Computed values

Task: estimate the HSE06 hybrid DFT result for half-Heusler MgCuSb.
Answer: near-Fermi-level density of states (DOS, window half-width ≈ 0.2 eV) 0.087 states/eV per atom

Task: estimate the rev-vdW-DF2 result for TaGaSeCl$_4$ (#5) (-3% strain applied along the [100] axis).
Answer: volume 26.1 A^3/atom

Q: What does DFT (PBEsol) give for RuNiCuAl$_3$ (#99)?
A: The softest optical mode frequency at q = 0 (negative if unstable) is 125.8 cm^-1.

Task: estimate the r2SCAN meta-GGA result for trihafnium tetranitride (#12).
Answer: unit cell dimension a 10.58 angstrom, cell parameter along the b axis 3.201 angstrom, lattice constant c 5.631 angstrom, density 10.69 g/cm3, mean nearest-neighbor separation 2.148 angstrom and β (conventional cell) 105.5 °
Experiment gives Hf3N4 (cubic (c-Hf3N4), I-43d) a density of 13.06 g/cm³.

Q: What does r2SCAN+D3(BJ)-ATM give for Mg$_2$Y$_6$GaSi$_3$ (#107) (remark: doubtful: the cell and its end members may not have kept one structure)?
A: The mixing energy relative to MgY$_3$Ga$_2$ and MgY$_3$Si$_2$ in the P4/mmm structure is 4.940 meV atom⁻¹.

Q: What does DFT (PBEsol) give for ScAuGe (P63mc) (-0.5% uniaxial strain along [11-20])?
A: The unit cell dimension a is 4.314 angstrom, the lattice constant c is 6.793 angstrom, the density is 9.581 g/cm3, the mean nearest-neighbor separation is 2.656 angstrom, the minimum distance from Ge to its nearest neighbors is 2.573 angstrom and the distance from germanium to the furthest atom in its first coordination sphere is 3.214 angstrom.
In the lab, unstrained ScAuGe (P63mc) shows a = 4.308, c = 6.846 Å (X-ray diffraction).

Q: What does DFT (PBEsol) give for Al$_4$BP$_5$ (#160)?
A: The E$_{form}$ is -0.38 eV per atom.

Q: What does PET-OMat-S+D3(BJ) (machine-learned potential) give for alpha-platinic oxide (#186) ((0001) biaxial strain, ε = +1%)?
A: The volume is 12.1 A^3/atom.

Q: What does HSE06 hybrid DFT give for MnPd2PtO6 (Cmmm) (-0.75% biaxial strain in the (001) plane) (remark: doubtful)?
A: The computed bandgap energy is 0.43 eV.

Task: estimate the MACE-MPA-0 (machine-learned potential) result for NbFe$_2$In (#225) ((110) biaxial strain, ε = +1%).
Answer: volume 15.1 A^3/atom

Q: What does DFT-LDA give for ordered Cd$_{0.25}$Zn$_{0.75}$Se$_{0.25}$Te$_{0.75}$ (#38) ((010) biaxial strain, ε = +0.5%)?
A: The volume is 27.5 A^3/atom.

Q: What does DFT-LDA give for CaFe$_2$Si$_2$ (#139) ([100] axis strained by +2%, remaining dimensions unchanged)?
A: The computed bandgap energy is 0.00 eV.

Q: What does rev-vdW-DF2 give for ordered ReSTe$_{0.5}$Se$_{0.5}$ (#44)?
A: The E$_{form}$ is -0.51 eV per atom.

Task: estimate the DFT (PBEsol) result for ZnIr$_2$Te$_4$ (#227).
Answer: isotropic shear modulus μ (Hill approximation) 36.17 GPa, E$_{VRH}$ 94.40 GPa, elastic stiffness c11 122.8 GPa, elastic stiffness c12 59.46 GPa and elastic stiffness c44 39.54 GPa

Task: estimate the DFT-LDA result for AlB$_3$P$_2$As$_2$ (#156) ((0001) biaxial strain, ε = -2%).
Answer: volume 13.7 A^3/atom

Task: estimate the HSE06 hybrid DFT result for YIn$_2$AlN$_4$ (#6).
Answer: computed bandgap energy 1.87 eV

Task: estimate the DFT-LDA result for ordered Mg$_{0.6}$Zn$_{0.2}$Cd$_{0.2}$ (#44) (at 2 GPa).
Answer: near-Fermi-level density of states (DOS, window half-width ≈ 0.2 eV) 0.302 states/eV per atom

Q: What does r2SCAN meta-GGA give for Fr2K3Cl5 (C2/m)?
A: The softest optical mode frequency at q = 0 (negative if unstable) is 31.62 cm^-1.

Task: estimate the SevenNet-l3i5 (machine-learned potential) result for BaCaAuAs (#216) (remark: without LO-TO splitting).
Answer: top zone-centre optical mode 120 cm^-1

Q: What does r2SCAN+rVV10 give for FeAg$_2$Cu (#123)?
A: The E$_{form}$ is 0.27 eV per atom.

Task: estimate the HSE06 hybrid DFT result for Fe$_3$Ga (#71) (+2% strain applied along the [010] axis).
Answer: computed bandgap energy 0.00 eV

Q: What does OFR2 give for BaAgSi3 (I4mm)?
A: The computed bandgap energy is 0.00 eV.

Q: What does DFT (PBEsol) give for CuAgGeS2Te (Cm) (+1.5% biaxial strain in the (010) plane)?
A: The softest optical mode frequency at q = 0 (negative if unstable) is 42.82 cm^-1.

Q: What does HSEsol give for MgCrCl$_6$ (#148)?
A: The volume is 20.9 A^3/atom.

Task: estimate the r2SCAN+D3(BJ)-ATM result for Te3SeO8 (C2).
Answer: volume 14.5 A^3/atom
In the lab, Te3SeO8 (P-1) shows a volume of 14.64 Å³/atom (diffraction).

Task: estimate the DFT (PBEsol) result for Cs$_2$Na$_2$SeIBr (#107).
Answer: electron band mass 0.35 m_0

Task: estimate the r2SCAN+rVV10 result for WMo$_2$Se$_2$Te$_4$ (#187) (under biaxial strain of -4.5% in the (0001) plane, other dimensions fixed).
Answer: mean nearest-neighbor separation 2.630 angstrom, minimum distance from W to its nearest neighbors 2.529 angstrom and distance from tungsten to the furthest atom in its first coordination sphere 2.529 angstrom

Task: estimate the DFT-LDA result for Ca$_3$HgF$_8$ (#221).
Answer: E$_{form}$ -3.70 eV per atom

Task: estimate the r2SCAN meta-GGA result for Ba$_2$SrSb$_2$ (#164).
Answer: softest optical mode frequency at q = 0 (negative if unstable) 59.62 cm^-1, average κ$_L$ at room temperature 0.954 W/(m K), lattice thermal conductivity perpendicular to the c axis at room temperature 0.911 W/(m K), c-axis component of the lattice thermal conductivity tensor at room temperature 1.040 W/(m K) and mean κ$_{lat}$ of the monoisotopic crystal at room temperature 0.955 W/(m K)

Task: estimate the PET-OMat-S (machine-learned potential) result for WFe$_2$Ni (#123).
Answer: isotropic shear modulus μ (Hill approximation) 120.5 GPa, E$_{VRH}$ 299.9 GPa, elastic stiffness c11 304.5 GPa, elastic stiffness c12 149.2 GPa, elastic stiffness c13 150.1 GPa and elastic stiffness c33 255.2 GPa

Task: estimate the r2SCAN meta-GGA result for vanadium metal (#229) ([111] axis strained by +1.5%, remaining dimensions unchanged) (remark: doubtful).
Answer: intrinsic resistivity at 300 K 34.0 μΩ·cm
In the lab, unstrained V (Im-3m) shows a resistivity of 20 μΩ cm (293 K).

Q: What does TASK give for Tl$_2$SeBr$_6$ (#87) (remark: doubtful)?
A: The m$_h$* (harmonic average over directions) is 7.458 m_0.